Computed values

At the PBE+U level, Cu5FeO4 (Aea2) shows a magnetic moment of 0.00 μB per atom.
Experimentally, unstrained Ni2MnSn (Fm-3m) has a saturation moment per atom of 1.002 μB (low-temperature magnetization). At the LDA level, Heusler Ni2MnSn (Fm-3m) (+1.6% biaxial strain in the (111) plane, other dimensions held) shows a magnetic moment of 0.94 μB per atom.
At the r2SCAN level, orthorhombic Li4MnO4 (Cmcm, No. 63) shows a magnetic moment of 0.33 μB per atom.
According to PBE+U, NiSnNb2O8 (C2/m) (-1% biaxial strain in the (001) plane) has a magnetic moment of 0.17 μB per atom.
At the PBEsol level, VMnAl2B2 (Amm2) (+1% biaxial strain in the (001) plane) shows a magnetic moment of 0.13 μB per atom.
According to PBE+U, orthorhombic BaMnF5 (P2_12_12_1, No. 19) has a magnetic moment of 0.57 μB per atom.
According to PBE, SrMnP2 (P4/nmm) (remark: not the ground state) has a magnetic moment of 0.00 μB per atom.
At the WC level, tetragonal RuCoPtIr (P4mm, No. 99) shows a magnetic moment of 0.41 μB per atom.
According to r2SCAN, hexagonal Mn2AlBi3 (P-6m2, No. 187) (at 9 GPa) has a magnetic moment of 1.13 μB per atom.
According to PBE, Fe3Co2Mn (P4/mmm) (on the lattice of Fe3Co2Pt) has a magnetic moment of 2.43 μB per atom.
At the r2SCAN level, orthorhombic Sr2ScMnO5F (Pmmm, No. 47) (on the lattice of Sr2GaMnO5F) shows a magnetic moment of 0.30 μB per atom.
At the WC level, cubic Rh2VSn (Fm-3m, No. 225) shows a magnetic moment of 0.59 μB per atom.